Computed values

Measurements on Cs5GeP3 (Pnma) find a volume of 37.21 Å³/atom (diffraction).
Q: What does r²SCAN+rVV10 give for Cs5GeP3 (space group Pnma)?
A: The atomic volume is 36 Å^3/atom.

Task: estimate the r²SCAN result for BaSr8Ca4 (space group I4/m).
Answer: atomic volume 53 Å^3/atom

Task: estimate the r²SCAN+U+rVV10 result for Rb3Cd2NiCl9 (space group P-3m1).
Answer: atomic volume 26 Å^3/atom

Task: estimate the r²SCAN result for MoMn2GeN (space group P4/mbm).
Answer: atomic volume 12 Å^3/atom

Task: estimate the r²SCAN result for rhombohedral ErOF.
Answer: atomic volume 13 Å^3/atom

Task: estimate the r²SCAN result for Sr2LaRh9 (space group R-3m).
Answer: atomic volume 18 Å^3/atom

Q: What does r²SCAN+rVV10 give for CaSe (space group R3m)?
A: The atomic volume is 26 Å^3/atom.

Q: What does r²SCAN give for Ba7Pd2In2 (space group Cmmm)?
A: The atomic volume is 42 Å^3/atom.

Task: estimate the r²SCAN result for BiHfZrO6 (space group Cmm2).
Answer: atomic volume 14 Å^3/atom

Task: estimate the r²SCAN result for La6YMg5 (space group Cmmm).
Answer: atomic volume 32 Å^3/atom

Q: What does r²SCAN give for MgCu5Zn4 (space group P4/mmm)?
A: The atomic volume is 13 Å^3/atom.

Q: What does r²SCAN give for Mg3Ir2Ga7 (space group C2/c)?
A: The atomic volume is 17 Å^3/atom.